DFT results

Task: estimate the GGA-PBEsol result for Ga2 O6 Sr1 Zr1 (space group R32).
Answer: volume 11.1 Å³ per atom

In the lab, HfSi2 (Cmcm) shows a volume of 16.23 Å³/atom (diffraction).
Q: What does MACE-MPA-0 (machine-learned potential) give for hafnium disilicide (space group P6/mmm)?
A: The volume is 16.9 Å³ per atom.

In experiments on CaZrO3 (Pm-3m) at ambient pressure, the volume is 12.99 Å³/atom (diffraction).
Q: What does PET-OMAD-S (machine-learned potential) give for cubic perovskite calcium zirconate (at 1.5 GPa)?
A: The volume is 13.6 Å³ per atom.

Q: What does vdW-DF-cx give for Ge1 Ir1 Ni2 Si2 (space group Pm)?
A: The volume is 12.9 Å³ per atom.